DFT results

formula & space group & case & experimental value & functional & remark & result \\
\hline
trimanganese silicide (Mn$_{3}$Si) & P6$_{3}$/mmc & - & - & PBEsol & not the ground state & net magnetization 0.99 μB/atom \\
Zr4NbGa3 & I4/mmm & - & - & SCAN & - & DOS within ~0.2 eV of E$_{F}$ 0.364 states/eV per atom \\
Al2 Ba3 O6 & I4/mmm & - & Al2 Ba3 O6 (Pa-3): refractive index = 1.735 (at 589 nm) & PBEsol & - & reflectance at 589 nm 14.07 %; refractive index at 589 nm 2.201; extinction coefficient κ (λ = 589 nm) 0.007; refractive index at 193 nm 2.458; extinction coefficient κ (λ = 193 nm) 0.589 \\
B3 C1 Fe1 Mn3 & Pm & (001) plane strained biaxially by +2.4% & - & r2SCAN & - & net magnetization 1.07 μB/atom \\
Mo1 N2 Ru3 & P3m1 & - & - & PET-MAD-S 1.6 (machine-learned potential) & - & minimum optical phonon frequency ω$_{min}$ at the Γ point (imaginary modes negative) -60.12 cm-1 \\
BaMgIn3 & I-4m2 & - & - & SCAN & - & DOS within ~0.2 eV of E$_{F}$ 0.315 states/eV per atom \\
Ga1 Ni1 O6 Sn2 & R3 & - & - & CHGNet 0.3.0 (machine-learned potential) & - & Voigt–Reuss–Hill shear modulus 37.24 GPa; VRH Young's modulus 100.6 GPa; c$_{11}$ 176.4 GPa; c$_{12}$ 110.4 GPa; c$_{13}$ 78.16 GPa; c$_{33}$ 141.9 GPa \\
Y3Cu2Au & P4/mmm & - & - & HSE06 & - & mean atomic volume 22.0 Å³ per atom \\
Ca6 N6 O1 W2 & R$\bar{3}$ & - & - & r2SCAN & - & hole effective mass (harmonic mean over directions) 1.004 m_e; optical transition energy (median) 5.647 eV \\
Mg1 Pt2 & Fd$\bar{3}$m & - & - & MACE-MPA-0 (machine-learned potential) & - & ΔH$_{f}$ -0.55 eV/atom \\
Ge1 Sc4 Sn1 Te8 & R3m & - & - & PBEsol & - & ΔH$_{f}$ -0.81 eV/atom \\
Cr1 K2 Se2 & Ibam & - & - & LDA & not the ground state & DOS within ~0.2 eV of E$_{F}$ 0.489 states/eV per atom; spin polarization near the Fermi level 100 %; highest spin magnetic moment among all atomic sites 3.626 μB \\
Al2 Ga2 N1 Sb3 & P3m1 & constrained to the Ga$_{2}$Al$_{2}$NAs$_{3}$ lattice & - & LDA & - & DOS within ~0.2 eV of E$_{F}$ 0.153 states/eV per atom \\
LaTaO4 & I41/a & at 20 GPa & LaTaO4 (Cmc21) at ambient pressure: volume = 13.70 Å³/atom (diffraction) & r2SCAN & - & mean atomic volume 12.3 Å³ per atom \\
Ga1 Rh3 & Fm$\bar{3}$m & - & - & LAK & - & ΔH$_{f}$ -0.28 eV/atom \\
CaHgPH & R-3m & - & - & PBEsol & - & hole effective mass (harmonic mean over directions) 0.272 m_e; Voigt–Reuss–Hill shear modulus 37.19 GPa; VRH Young's modulus 91.90 GPa; c$_{11}$ 121.6 GPa; c$_{12}$ 43.57 GPa \\